Computed values

With PBE, we obtain for BaZrPb6 [P4/mmm] (on the lattice of BaZrIn6) a DOS within ~0.2 eV of EF of 0.617 states/eV per atom.
Calculations on PbSiC2 [P3m1, #156] (-1.5% (10-10) biaxial strain, out-of-plane dimension fixed) with PBE yield an avg. NN distance rNN of 1.967 Å, a minimum first-shell coordination distance d_min of Pb of 2.176 Å and a maximum first-shell bond length around lead of 2.287 Å.
With PBEsol, we obtain for ScN [F-43m, #216] (constrained to the GaN lattice) (remark: without LO-TO splitting) a maximum zone-center phonon frequency (no LO-TO splitting) of 694 cm⁻¹. Experimentally, ScN (Fm-3m) has a highest zone-centre phonon of 340.7 cm⁻¹ (film, spectroscopic ellipsometry).
Calculations on Sr2MnFeO6 [P4/mmm, #123] (sheared by +1.5% between the [110] and [001] axes) with r2SCAN+rVV10 yield a DOS within ~0.2 eV of EF of 0.090 states/eV per atom, a spin polarisation near the Fermi level of 64.32 % and a maximum local spin moment of 3.278 Bohr magnetons.
With PBE, we obtain for a freestanding sheet of ordered Mo0.25W0.75Te2 a VBM depth below vacuum of 4.72 eV.
Calculations on B2 NiAl with r2SCAN yield a DOS within ~0.2 eV of EF of 0.396 states/eV per atom and an average vF of 7.630 10⁵ m/s.
Calculations on ZnHgSSe [P3m1, #156] (pressure: 0.5 GPa) with PBE (remark: doubtful: the gap is so narrow that the bands may be inverted) yield a hole effective mass (harmonic mean over directions) of 0.081 m_e.
With r2SCAN, we obtain for CrSi2 [I4/mmm, #139] a volume per atom of 11.6 Å3/atom. As measured, CrSi2 (P6422) has a volume of 12.02 Å³/atom (diffraction).
Calculations on TiMo2ReS8 [P-6m2] with LDA yield a net magnetic moment μ of 0.00 μ_B/atom.
Calculations on a freestanding sheet of Al6Se5S with PBEsol yield a CBM depth below vacuum of 3.97 eV.
With PET-OMAD-S (machine-learned potential), we obtain for a sheet of GeBi2Te4 a mean 2D Young's modulus of 58.42 N/m.
With PBEsol, we obtain for LuScF6 [P-3m1, #164] (remark: doubtful) a hole effective mass (harmonic mean over directions) of 2.655 m_e.